When BaSrF2Cl2 in Imma, No. 74 (under uniaxial strain of +1% in the [010] direction, other dimensions fixed) is calculated with PBEsol, the calculated direct gap E_g,dir is 5.540 eV.

When ordered Hf0.5Ti0.5O2 in I-4m2, No. 119 (under 12 GPa) is calculated with LDA, the calculated direct gap E_g,dir is 2.622 eV.

We ran HSE06 on hexagonal boron nitride (+3.38% shear deformation between [11-20] and [1-100]) and found that its calculated direct gap E_g,dir is 4.781 eV. When BN (hexagonal (h-BN), P63/mmc) is measured, the smallest direct gap is 6.45 eV (film, doped, 300 K, photocurrent excitation spectroscopy).

We ran PBEsol on Ga4PN3 in P-43m, No. 215 and found that its bulk modulus is 146 GPa.

When Mn2Ti4Si2Ge3 in Ibam, No. 72 is calculated with PBE, the formation enthalpy is -0.40 eV atom⁻¹.

When SnGe2SiO8 in Pm, No. 6 is calculated with HSE06@PBE, the calculated direct gap E_g,dir is 3.613 eV.

We ran PBE on FeCoPtNi in Pmmm, No. 47 (+2% [010] uniaxial strain) and found that its density of states within about 0.2 eV of the Fermi energy is 0.678 states/eV per atom, its mean magnitude of the group velocity on the Fermi surface is 3.567 10⁵ m/s, its spin polarization around the Fermi energy is -41.88 % and its largest local spin magnetic moment μ_spin is 2.848 μB.

We ran PBE on Pb2ZrSnO6 in P4/mmm, No. 123 (constrained to the Ba2ZrSnO6 lattice) (remark: without LO-TO splitting) and found that its highest Γ-point phonon frequency is 649 1/cm.